Calculated properties

* Ag2CaGeS2Se2 (space group Fmm2, orthorhombic): PBEsol atomic volume 24.3 Å³ per atom
* Ag5In3 (space group C2/m): HSE06 (remark: doubtful: the cells may differ in a second way, such as a distortion that only some of them made, so their differences needn't come from the stated change) atomic volume 19.8 Å³ per atom
* AlMo4Ti5 (space group P4/mmm, tetragonal): r²SCAN atomic volume 15.9 Å³ per atom
* GeI6Pb2 (space group R-3m, rhombohedral): rVV10 atomic volume 40.5 Å³ per atom
* C20H14N2O8 (space group P-1, triclinic), under an applied pressure of 4 GPa: r2SCAN+D3(BJ) atomic volume 8.1 Å³ per atom [measured: C20H14N2O8 (P-1) at ambient pressure: volume = 9.84 Å³/atom (296 K, diffraction)]
* Lu3CuO6 (space group P-1), +3% uniaxial strain along [010]: r²SCAN atomic volume 12.5 Å³ per atom
* CrI6LiRb2 (space group P-3m1, trigonal), -1.5% biaxial strain parallel to (0001): PBEsol atomic volume 36.0 Å³ per atom
* Ir3TiY2 (space group P4/mmm, tetragonal): PBEsol atomic volume 17.7 Å³ per atom
* C2HCl5 (space group Pnma), at 1.5 GPa: optB88-vdW atomic volume 19.3 Å³ per atom
* Al5CoIrTa (space group P2, monoclinic), Pmm2 ordering: r²SCAN atomic volume 14.3 Å³ per atom
* Au5W (space group P-62m, hexagonal), +1.2% biaxial strain parallel to (0001): PET-OMAD-S (machine-learned potential) atomic volume 16.8 Å³ per atom
* CF3I3Si (space group C2/m, monoclinic), under an applied pressure of 3 GPa: rVV10 atomic volume 23.4 Å³ per atom
* Fe3Mn2Ni (space group C2/m, monoclinic), under an applied pressure of 9 GPa: PBEsol atomic volume 9.8 Å³ per atom
* CoCuLaP2 (space group I-4m2, tetragonal): PBEsol atomic volume 15.3 Å³ per atom
* Ga4InNaSe8 (space group P-42m, tetragonal): PET-OMAD-S (machine-learned potential) atomic volume 26.8 Å³ per atom
* PtSe3SnTe3Zr (space group Cm, monoclinic), +0.8% biaxial strain parallel to (100): r2SCAN+D3(BJ) atomic volume 27.0 Å³ per atom
* ordered BeSn0.5Ge0.5P0.5As1.5 (space group P1, triclinic), under an applied pressure of 0.5 GPa: PET-OMAD-S (machine-learned potential) atomic volume 20.0 Å³ per atom
* Al4Cu3La2Mg (space group P-4m2, tetragonal): LDA atomic volume 18.9 Å³ per atom
* CGe3 (space group Imm2, orthorhombic): GFN1-xTB (tight binding) atomic volume 18.2 Å³ per atom
* silicon (space group Pm-3m, cubic), +2.25% biaxial strain parallel to (001): optB88-vdW (remark: doubtful: the k-mesh, or the interpolation on it, may be too coarse) atomic volume 17.8 Å³ per atom [measured: unstrained Si (Fd-3m): volume = 20.02 Å³/atom (300 K, diffraction)]
* Ag3Co3NiRu (space group P1, triclinic), P1 atomic arrangement with 53% mixed pairs: r²SCAN (remark: doubtful) atomic volume 13.8 Å³ per atom
* FeNiSe2 (space group Pnnm, orthorhombic): PBEsol atomic volume 14.7 Å³ per atom
* As2In4NP (space group P3m1, trigonal), under an applied pressure of 4 GPa: GFN1-xTB (tight binding) atomic volume 23.1 Å³ per atom
* HfRh5 (space group Cmmm, orthorhombic), -1% biaxial strain parallel to (001): r²SCAN atomic volume 14.5 Å³ per atom